Q: What does r²SCAN give for orthorhombic GeS?
A: The low-frequency dielectric constant is 15.
Measurements on GeS (Pnma) find a static permittivity of 25.1 (along c).